formula & space group & system & theory & remark & result & expt. \\
\hline
NiO4Zn2 & Imma & neutral oxygen monovacancy (next to 2 Ni and 2 Zn), pure-element reservoirs, 28-atom supercell & DFT (r2SCAN) & - & formation energy 1.62 eV & - \\
D03 Fe3Ga & Fm-3m & Zr substituting for Fe (next to 8 Fe), 1 in 24 & DFT (r2SCAN) & - & DOS within ~0.4 eV of EF 0.752 states/eV per atom; near-EF spin polarization -56.10 %; net spin magnetization integrated over the cell 57.83 μB; maximum local spin moment 2.832 μB & - \\
(100)-oriented Co2FePt surface & I-4m2 & 3.6 Å thick film & EAM (force field) & - & surface energy σ 2.50 J/m2 & - \\
(11-20)-oriented Fe4Ni3 surface & R3m & 6.2 Å thick film & DFT (r2SCAN) & - & workfunction 4.01 eV & - \\
Cs2F5MoO & I4mm & - & DFT (LDA) & doubtful: it includes the strain energy of another functional's geometry & heat of formation -2.97 eV atom⁻¹ & - \\
ordered CdS0.375Se0.625 & P3m1 & antimony dopant on a selenium site (site 2 of 5), 1/15 substitution & PET-OMat-S (machine-learned potential) & - & substitution energy 2.11 eV & - \\
MgPt3 & Cmmm & lithium dopant on a magnesium site, 1/8 substitution & DFT (r2SCAN) & - & substitution energy 0.44 eV & - \\
L12 NbRu3 & - & chromium dopant on a ruthenium site, 1/24 substitution & DFT (r2SCAN) & doubtful & net spin magnetization integrated over the cell 2.212 μB & - \\
Co3B & I-42m & - & DFT-PBEsol & - & net magnetization 0.81 μB per atom & Co3B (Pnma): net moment 0.825 μB/atom (at a low temperature, on a bulk sample) \\
Ag3As2O8 & P-1 & neutral oxygen monovacancy (site 4 of 4), supercell size: 26 atoms & hybrid DFT (HSE06) & - & DOS within ~0.4 eV of EF 0.155 states/eV per atom & - \\
Ag2MgSiTe4 & I-42m & - & DFT (r2SCAN) & - & volume per atom 31.3 Å³/atom & - \\
AcNa2S4Y & P2/m & phosphorus dopant on a sulfur site (next to 2 Ac, 3 Na and 1 Y), 1/16 substitution & r2SCAN+D3(BJ)-ATM & - & net spin magnetization integrated over the cell 1 μB & - \\